{"compound": "ordered chalcopyrite zinc tin diphosphide", "method": "B3LYP", "calculated smallest direct band-gap energy E_g,dir [eV]": 1.62, "experiment": "band gap = 1.69 eV (295 K, band-to-band photoluminescence)"}